- boron nitride (BN), C replacing N (CN) in a sheet, 1 in 16: DFT (r2SCAN) calculated largest energy gap near the Fermi level 3.587 eV, calculated highest occupied to lowest unoccupied eigenvalue gap 1.272 eV
- parascandolaite (potassium trifluoromagnesate): PBE0@PBE calculated largest energy gap near the Fermi level 10.39 eV, calculated highest occupied to lowest unoccupied eigenvalue gap 10.39 eV
- ordered Cd$_{0.5}$Hg$_{0.5}$I$_2$ in P$\bar{4}$m2, Te replacing I (TeI) (next to 2 Cd), 6.25% Te: PBEsol+D3(BJ) calculated largest energy gap near the Fermi level 0.998 eV, calculated highest occupied to lowest unoccupied eigenvalue gap 0.000 eV
- GeO2 in I41/amd, N substituting for O, 1 in 20: PBE0@PBE calculated largest energy gap near the Fermi level 3.941 eV, calculated highest occupied to lowest unoccupied eigenvalue gap 3.941 eV, total spin magnetic moment of the cell 1 μ_B, maximum local spin moment 0.302 μ_B [measured: undoped GeO2 (amorphous): optical gap = 5.63 eV]
- ordered NaCl$_{0.75}$Br$_{0.25}$ in Immm, Mg replacing Na (MgNa) (site 1 of 3), under -0.75% of biaxial strain in the (100) plane, 25% Mg: hybrid DFT (HSE06) calculated largest energy gap near the Fermi level 4.202 eV, calculated highest occupied to lowest unoccupied eigenvalue gap 0.000 eV
- In3Ga4AlSe8 in P3m1: r2SCANh calculated largest energy gap near the Fermi level 1.541 eV, calculated highest occupied to lowest unoccupied eigenvalue gap 1.541 eV
- molybdenum(IV) sulfide (MoS$_2$), sheet: HSE03 calculated largest energy gap near the Fermi level 2.136 eV, calculated highest occupied to lowest unoccupied eigenvalue gap 2.136 eV
- 6H-carborundum in P6$_3$mc, P replacing Si (PSi) (site 3 of 3), 1 in 24: HSE03 calculated largest energy gap near the Fermi level 2.424 eV, calculated highest occupied to lowest unoccupied eigenvalue gap 0.000 eV [measured: undoped SiC (6H, P63mc): band gap = 2.86 eV (300 K)]
- ordered WS$_{0.5}$Se$_{1.5}$ in P3m1, P replacing S (PS), 1 in 4: optB88-vdW calculated largest energy gap near the Fermi level 0.415 eV, calculated highest occupied to lowest unoccupied eigenvalue gap 0.000 eV
- ordered ZnSe$_{0.5}$Te$_{0.5}$ in P3m1: DFT-PBE calculated largest energy gap near the Fermi level 0.584 eV, calculated highest occupied to lowest unoccupied eigenvalue gap 0.584 eV [measured: ZnSe0.5Te0.5 (alloy, F-43m): band gap = 2.3 eV]
- LuGa$_2$AlO$_6$ in R3, Zn replacing Al (ZnAl), 1 in 4: LDA+U calculated largest energy gap near the Fermi level 3.132 eV, calculated highest occupied to lowest unoccupied eigenvalue gap 0.000 eV
- YScAl$_4$N$_6$ in Cm: DFT-PBE calculated largest energy gap near the Fermi level 2.608 eV, calculated highest occupied to lowest unoccupied eigenvalue gap 2.608 eV
- HfZrS4 in P-3m1, Se substituting for S (next to 3 Hf), 1 in 16: HSE06@PBE calculated largest energy gap near the Fermi level 1.804 eV, calculated highest occupied to lowest unoccupied eigenvalue gap 1.804 eV
- MgCd2ZnO4 in P3m1, neutral O vacancy (next to 4 Cd), 32-atom cell: HSE06@PBE calculated largest energy gap near the Fermi level 2.413 eV, calculated highest occupied to lowest unoccupied eigenvalue gap 2.413 eV
- Sc$_2$TiSiO$_7$ in Cm, neutral Cu at an interstitial site (Cu$_\text{i}$), 33-atom cell: PBE0 calculated largest energy gap near the Fermi level 3.096 eV, calculated highest occupied to lowest unoccupied eigenvalue gap 1.275 eV, total spin magnetic moment of the cell 1 μ_B, maximum local spin moment 0.593 μ_B
- TiSn$_2$S$_3$Se$_3$ in P3m1, neutral vacancy on the Sn sublattice (VSn) (site 1 of 2), 36-atom cell: DFT (r2SCAN) (remark: doubtful: the cells may differ in a second way, such as a distortion that only some of them made, so their differences needn't come from the stated change) calculated largest energy gap near the Fermi level 0.574 eV, calculated highest occupied to lowest unoccupied eigenvalue gap 0.574 eV
- YScAlN$_3$ in P3m1, neutral vacancy on the N sublattice (VN) (next to 3 Sc and 3 Y), 24-atom cell: hybrid DFT (HSE06) (remark: doubtful) calculated largest energy gap near the Fermi level 0.589 eV, total spin magnetic moment of the cell 0.011 μ_B, maximum local spin moment 0.005 μ_B
- zinc-blende InP in F-43m, neutral P-on-In antisite, 32-atom cell: DFT-PBE calculated largest energy gap near the Fermi level 0.398 eV, calculated highest occupied to lowest unoccupied eigenvalue gap 0.398 eV [measured: undoped InP (F-43m): band gap = 1.35 eV (300 K)]
- monoclinic GaAlO$_3$ in C2/m, neutral vacancy on the O sublattice (VO) (next to 3 Al and 1 Ga), 30-atom cell: PBE+D3(BJ) calculated largest energy gap near the Fermi level 2.723 eV, calculated highest occupied to lowest unoccupied eigenvalue gap 2.723 eV [measured: GaAlO3 (alloy, R-3c): band gap = 6.45 eV (film, XPS energy-loss onset)]
- WMoS$_3$Se in P3m1, neutral O at an interstitial site (O$_\text{i}$), 24-atom cell: hybrid DFT (HSE06) calculated largest energy gap near the Fermi level 1.109 eV, calculated highest occupied to lowest unoccupied eigenvalue gap 1.109 eV
- wurtzite aluminum monophosphide, Sn replacing Al (SnAl), 1 in 18: RPBE+D3 calculated largest energy gap near the Fermi level 1.595 eV, calculated highest occupied to lowest unoccupied eigenvalue gap 0.000 eV [measured: undoped AlP (zinc blende, F-43m): band gap = 2.43 eV (298 K)]
- ordered WS$_{1.5}$Se$_{0.5}$ in P3m1: HSE06@PBE calculated largest energy gap near the Fermi level 1.315 eV, calculated highest occupied to lowest unoccupied eigenvalue gap 1.315 eV
- VCoSi in I$\bar{4}$m2, Nb replacing vanadium (Nb$_\text{V}$), under -1% of biaxial strain in the (001) plane (on the ordered crystal's own axes), 1 in 8: DFT-PBE calculated largest energy gap near the Fermi level 0.478 eV, calculated highest occupied to lowest unoccupied eigenvalue gap 0.478 eV
- ordered In$_{0.4}$Al$_{0.6}$As in Imm2, Ge replacing As (GeAs) (site 1 of 3), 10% Ge: DFT (r2SCAN) calculated largest energy gap near the Fermi level 0.852 eV, calculated highest occupied to lowest unoccupied eigenvalue gap 0.000 eV